DFT results

CsBiF$_{6}$ [#148] | r2SCAN | volume 18.4 Å³ per atom; vs measured: volume = 18.78 Å³/atom (diffraction)
gahnite (Al$_{2}$ZnO$_{4}$) | PBE | volume 9.8 Å³ per atom; vs measured: volume = 9.44 Å³/atom (diffraction)
PtNiSi$_{2}$ [#26] | r2SCAN | volume 13.5 Å³ per atom
HfTiS$_{4}$ [#15] | PBE+D3(BJ) | volume 19.8 Å³ per atom
TaNb$_{3}$Si$_{4}$C$_{8}$ [#119] | PET-OMat-S (machine-learned potential) | volume 12.5 Å³ per atom
NbMoW$_{2}$Se$_{8}$ [#25] | r2SCAN+D3(BJ) | volume 20.8 Å³ per atom
BaCdPF [#129] | r2SCAN+D3(BJ) | volume 22.1 Å³ per atom
SiGeN$_{2}$O [#4] | r2SCAN | volume 12.8 Å³ per atom
pretulite (ScPO$_{4}$) | SevenNet-l3i5 (machine-learned potential) | volume 10.8 Å³ per atom; vs measured: volume = 10.50 Å³/atom (diffraction)
AlBN$_{2}$ [#26] | r2SCAN | volume 8.0 Å³ per atom
HfZrSe$_{4}$ [#119] | MACE-MPA-0+D3(BJ) (machine-learned potential) | volume 25.1 Å³ per atom
SiGe [#44] | PET-OMat-S (machine-learned potential) | volume 21.9 Å³ per atom
HfZr$_{2}$Ti$_{2}$N$_{5}$ [#71] | RPBE | volume 11.4 Å³ per atom
GeSiCSn [#156] | PBEsol | volume 18.4 Å³ per atom
CoNiB$_{2}$ [#11] | PBEsol | volume 7.7 Å³ per atom
Ni2GeSi [P21] | PBEsol | volume 11.9 Å³ per atom
BaScAlB$_{2}$O$_{7}$ [#146] | PBEsol | volume 16.0 Å³ per atom
CoSn$_{2}$ [#140] | r2SCAN+rVV10 | volume 17.8 Å³ per atom; vs measured: volume = 18.42 Å³/atom (diffraction)
In3Ga2As5 [Imm2] | PET-OMAD-S+D3(BJ) (machine-learned potential) | volume 25.1 Å³ per atom
TaNbP$_{2}$ [#7] | PET-OMAD-S (machine-learned potential) | volume 15.5 Å³ per atom
Pb$_{4}$Te$_{3}$Se [#221] | rev-vdW-DF2 | volume 33.4 Å³ per atom
Sr4ZrTiMn2O12 [I4/mmm] | LDA (remark: not the ground state) | volume 11.6 Å³ per atom
SiSe$_{2}$ [#72] | PET-OMat-S+D3(BJ) (machine-learned potential) | volume 27.1 Å³ per atom; vs measured: volume = 28.28 Å³/atom (diffraction)
alpha-HGaO$_{2}$ [#62] | MACE-MPA-0 (machine-learned potential) | volume 8.5 Å³ per atom; vs measured: volume = 8.19 Å³/atom (diffraction)